Calculations on KNa2N9 (space group #12) with RPA@r2SCAN (remark: doubtful: it includes the strain energy of another functional's geometry) yield a formation energy per atom of 0.0 eV atom⁻¹.
With PBEsol, we obtain for SiC2N4 (space group #224) (3 GPa) (remark: without LO-TO splitting) a highest phonon wavenumber at q = 0 (without LO–TO splitting) of 2479 cm-1.
With HSE06, we obtain for Cu3N (space group Pm-3m) (+2.25% biaxial strain in the (001) plane) a lowest zone-center optical phonon frequency (negative if imaginary) of 103.2 cm-1.
With MACE-MPA-0 (machine-learned potential), we obtain for HfRuRh2B (space group #123) a Hill-averaged shear modulus GH of 111.3 GPa, a Hill Young's modulus EH of 289.6 GPa, a second-order elastic constant C11 of 436.5 GPa, a second-order elastic constant C12 of 136.1 GPa, a second-order elastic constant C13 of 146.2 GPa and a second-order elastic constant C33 of 450.9 GPa.
With r2SCAN, we obtain for Pd2CuSn2 (space group #164) (in the unit cell of Pd2AgSn2) a density of states within about 0.2 eV of the Fermi energy of 0.302 states/eV per atom.
With PBEsol, we obtain for Ba4RhAsBrCl (space group #10) a V/N of 34 A^3/atom.
With PBEsol, we obtain for Al5P4Sb (space group I-4) a computed minimum direct energy gap of 1.561 eV.
Calculations on Ba2ZrSnO6 (space group #123) with GW (G0W0 from PBEsol) yield a computed minimum direct energy gap of 4.251 eV. Measurements on BaZr0.5Sn0.5O3 (alloy, Pm-3m) find a band gap of 4.2 eV (UV-vis diffuse reflectance at room temperature).
Calculations on Sb4O4SeS (space group #6) with rVV10 yield a computed E_gap of 1.7 eV.
With MVS, we obtain for Ti2MoCr (space group #225) (remark: not the ground state) a net magnetic moment μ of 0.8 μB/atom.
Calculations on Rb2KAu3Bi2 (space group #166) (2 GPa) with PBEsol (remark: without LO-TO splitting) yield a highest phonon wavenumber at q = 0 (without LO–TO splitting) of 166 cm-1.
Calculations on Cu3Al5 (space group #38) with r2SCAN yield a D_calc of 4.812 g cm⁻³, a mean nearest-neighbor separation of 2.547 Å, a lattice parameter along the a axis of 2.889 Å, a unit-cell parameter b of 7.506 Å, a c of 10.36 Å and a mean Cu-site bond distance (CN = 12) of 2.699 Å.
Calculations on TaSn2 (space group #140) with AM05 yield a formation energy per atom of -0.1 eV atom⁻¹.
With LDA, we obtain for K2PdS2 (space group #36) an average electron effective mass of 0.72 m_0.
Calculations on Ga3AlP2As2 (space group #160) (biaxially strained by +3% in the (11-20) plane) with r2SCAN+D3(BJ)-ATM yield a computed minimum direct energy gap of 1.144 eV.
Calculations on ZnInAsSe (space group #160) with HSE06 yield a computed E_gap of 1.0 eV.
With r2SCAN+rVV10, we obtain for Ba2Pt (space group #166) a density of states within about 0.4 eV of the Fermi energy of 0.608 states/eV per atom.
Calculations on TiPdTe4 (space group #164) (in the unit cell of PtPdTe4) with OFR2 yield a computed E_gap of 0.0 eV.
Calculations on KIBr (space group #12) with BLYP (remark: doubtful) yield an average electron effective mass of 0.95 m_0.
With r2SCAN, we obtain for VAu5 (space group #38) a net magnetic moment μ of 0.5 μB/atom.
With PBE0-1/3, we obtain for CdHg2S2Se (space group #36) a computed E_gap of 2.1 eV.
With HSE06, we obtain for Cu2CaGeTe4 (space group #121) (biaxially strained by -2.4% in the (100) plane) a computed E_gap of 1.3 eV.
With PBEsol, we obtain for Sc2Pt4Cu2B (space group #139) a density of states within about 0.2 eV of the Fermi energy of 0.557 states/eV per atom.
Calculations on Rb3NbSe3Te (space group #160) with vdW-DF3-opt2 yield a V/N of 36 A^3/atom.
With r2SCAN, we obtain for AgSc2AsSe2 (space group #119) (+3% strain along the [100] axis, no transverse cell relaxation) a lowest zone-center optical phonon frequency (negative if imaginary) of 34.48 cm-1, a mean clamped-ion dielectric constant of 6.788 and an isotropically averaged refractive index n(λ → ∞) of 2.605.
With PET-OMAD-S+D3(BJ) (machine-learned potential), we obtain for Zn3Se2Te (space group #21) a V/N of 23 A^3/atom.
Calculations on Hf4Sb3AsBi4 (space group #107) with PET-OMat-S (machine-learned potential) yield a formation energy per atom of -0.1 eV atom⁻¹.
With mBEEF, we obtain for AgTi4SnC2 (space group #187) a formation energy per atom of -0.7 eV atom⁻¹.
Calculations on CaTl2SnSe4 (space group #121) with r2SCAN+rVV10 yield a computed E_gap of 1.1 eV.
With rigid-ion Morse (force field), we obtain for magnesium orthotitanate (Mg2TiO4) (space group #164) (remark: without LO-TO splitting) a highest phonon wavenumber at q = 0 (without LO–TO splitting) of 832 cm-1. Experiment gives Mg2TiO4 (alloy, Fd-3m) a highest zone-centre phonon of 728 cm⁻¹ (Raman spectroscopy).
With HISS+SOC, we obtain for MgIn3 (space group #221) a V/N of 24 A^3/atom.
Calculations on HgZn3Se4 (space group #215) with PBEsol yield a V/N of 24 A^3/atom.